| Crystal | Symmetry | Case | Functional | Remark | Result | observed |
|---|---|---|---|---|---|---|
| Al$_3$InAsSb$_3$ | Pm, monoclinic | Al-site Ga (Ga$_\text{Al}$) (next to 1 As and 3 Sb), 1/12 substitution | DD-PBE0+SOC | - | theoretical largest gap near E$_F$ 0.484 eV; theoretical HOMO-LUMO energy gap ΔE$_{HL}$ 0.484 eV | - |
| MnV$_3$ | Pm-3n, cubic | neutral vacant Mn site (Va$_\text{Mn}$), 32-site supercell | vdW-DF3-opt2 | - | average DOS within approximately ±0.4 eV of the Fermi level 1.143 states/eV per atom | - |
| Co$_2$RhSc$_3$Ge$_3$ | Amm2, orthorhombic | - | PET-OMat-S (machine-learned potential) | - | average volume per atom 15.8 Å3/atom | - |
| Ga$_4$ZnCu$_3$Ca$_2$ | P-4m2, tetragonal | neutral Zn-on-Ga antisite defect (Zn$_\text{Ga}$) (site 1 of 3), 30-site supercell | r2SCAN | - | average DOS within approximately ±0.4 eV of the Fermi level 0.388 states/eV per atom | - |
| CoMoTaTi | F-43m, cubic | (110) facet, slab thickness = 8.7 Å | r2SCAN | - | electron work function 4.56 eV | - |
| Sn$_2$AsTe | R3m, rhombohedral | (11-20) facet, slab thickness = 6.1 Å | PBEsol | - | γ$_{surf}$ 0.42 J m-2 | - |
| Al$_2$In$_3$As$_2$Sb$_3$ | Cm, monoclinic | Al-site Hg (Hg$_\text{Al}$) (site 2 of 2), 1/6 substitution | r2SCAN | - | ΔE$_{sub}$ 0.80 eV | - |
| Nb$_2$CSe$_2$ | P-3m1, trigonal | - | r2SCAN | - | average DOS within approximately ±0.4 eV of the Fermi level 0.226 states/eV per atom | - |
| ZnTi$_3$O | Cmcm, orthorhombic | neutral vacant Zn site (Va$_\text{Zn}$), 30-site supercell | HISS | - | average DOS within approximately ±0.4 eV of the Fermi level 0.437 states/eV per atom | - |
| IrCaO$_3$ | P6$_3$22, hexagonal | Ir-site Pt (Pt$_\text{Ir}$), 1/6 substitution | AM05 | doubtful: it includes the strain energy of another functional's geometry | ΔE$_{sub}$ 0.66 eV | - |
| ZnHgMgS$_3$ | Imm2, orthorhombic | - | PBEsol | - | theoretical bandgap 1.19 eV | - |
| WRh3 | P63/mmc | Si substituting for Rh, 1 in 18 | HSE06 | doubtful | ΔE$_{sub}$ -0.23 eV | - |
| zircon-type ZrSiO$_4$ | - | Zr-site Au (Au$_\text{Zr}$), 1/6 substitution | HSE06 | doubtful: the run may have ended in a false, metastable or unconverged electronic or spin state | theoretical HOMO-LUMO energy gap ΔE$_{HL}$ 0.000 eV; net spin magnetisation per cell 0.500 μB; largest atomic spin magnetic moment 0.268 μB | - |
| TaAlN2 | P3m1 | (11-20) surface, 9.3 Å film | PBEsol | - | average DOS within approximately ±0.2 eV of the Fermi level 0.149 states/eV per atom | - |
| LiH$_2$N | - | Li-site Ni (Ni$_\text{Li}$) in a sheet, doped with 8.33% nickel | v2-sregTM | doubtful | conduction band minimum below the vacuum level 2.98 eV | - |
| orthorhombic perovskite TiCaO$_3$ | - | Ti-site Zr (Zr$_\text{Ti}$), 1/8 substitution | r2SCAN+D3(BJ) | - | theoretical largest gap near E$_F$ 2.916 eV; theoretical HOMO-LUMO energy gap ΔE$_{HL}$ 2.916 eV | undoped TiCaO3 (Pnma): band gap 3.4 eV (single crystal) |
| Y$_6$AsS$_5$ | C2/m, monoclinic | - | mBEEF | - | average DOS within approximately ±0.4 eV of the Fermi level 0.401 states/eV per atom | - |
| YCuW2O8 | P2/c | Ti substituting for Y, 1 in 4 | PBEsol+U | - | net spin magnetisation per cell 1.001 μB; largest atomic spin magnetic moment 0.879 μB | - |
| Ti$_3$NbO$_8$ | Cm, monoclinic | O-site N (N$_\text{O}$) (site 3 of 8), 1/24 substitution | GFN1-xTB (tight binding) | - | average DOS within approximately ±0.4 eV of the Fermi level 0.490 states/eV per atom | - |
| Al$_3$Ga$_3$As$_2$Sb$_4$ | Pmm2, orthorhombic | - | optPBE-vdW | - | theoretical HOMO-LUMO energy gap ΔE$_{HL}$ 0.185 eV | - |
| V6RhGa | Pm-3 | Ag substituting for Rh, 1 in 4 | PBEsol | - | ΔE$_{sub}$ 2.47 eV | - |
| FeAsO$_4$ | C2, monoclinic | Fe-site Mn (Mn$_\text{Fe}$), 1/4 substitution | r2SCAN | - | net spin magnetisation per cell 1 μB; largest atomic spin magnetic moment 3.893 μB | - |
| RbCsTe | F-43m, cubic | - | HSE06 | - | theoretical largest gap near E$_F$ 2.575 eV; theoretical HOMO-LUMO energy gap ΔE$_{HL}$ 2.575 eV | - |
| Al$_3$Ga$_3$Nb$_2$ | P-4m2, tetragonal | Nb-site Zr (Zr$_\text{Nb}$), 1/8 substitution | PBEsol | doubtful | ΔE$_{sub}$ -0.42 eV | - |
| Sc7Rh2Se2 | Imm2 | - | vdW-DF3-opt2 | - | theoretical bandgap 0.00 eV | - |
| Ca3Mg2In2 | - | (001) film, about 10 Å thick (on the ordered crystal's own axes), with Li for the outermost Ca | HSE06 | - | theoretical bandgap 0.00 eV | - |
| ZnCoSc | P31m, trigonal | neutral H in an interstitial position (H$_\text{i}$), 27-atom cell, chemical potentials of the pure elements | PBEsol | - | ΔE$_f$ -0.67 eV | - |
| In$_3$Bi$_2$SbTe$_9$ | Cm, monoclinic | 2D sheet, 1 ML | LDA | doubtful | conduction band minimum below the vacuum level 5.12 eV | - |
| Cr3Si-type Nb$_3$Si | - | Nb-site Mn (Mn$_\text{Nb}$), 1/24 substitution | MACE-MPA-0 (machine-learned potential) | - | ΔE$_{sub}$ 0.27 eV | - |
| CaSnF6 | Fm-3m | (001) surface, 4.2 Å film | HSE12s | - | theoretical bandgap 8.28 eV | - |
| NiPd$_2$ | I4/mmm, tetragonal | (100) facet, slab thickness = 6.8 Å | optB88-vdW | - | average DOS within approximately ±0.2 eV of the Fermi level 1.709 states/eV per atom; degree of spin polarisation around E$_F$ -73.62 %; largest atomic spin magnetic moment 0.956 μB | - |
| Ni$_7$Ti$_5$ | P-3m1, trigonal | - | HISS | - | average DOS within approximately ±0.4 eV of the Fermi level 0.742 states/eV per atom | - |